rev-vdW-DF2 predicts that silicon tetrabromide in I-43m (at 1 GPa) has an average volume per atom of 34 Å3/atom. Experimentally, SiBr4 (P21/c) at ambient pressure has a volume of 33.91 Å³/atom (147 K, diffraction).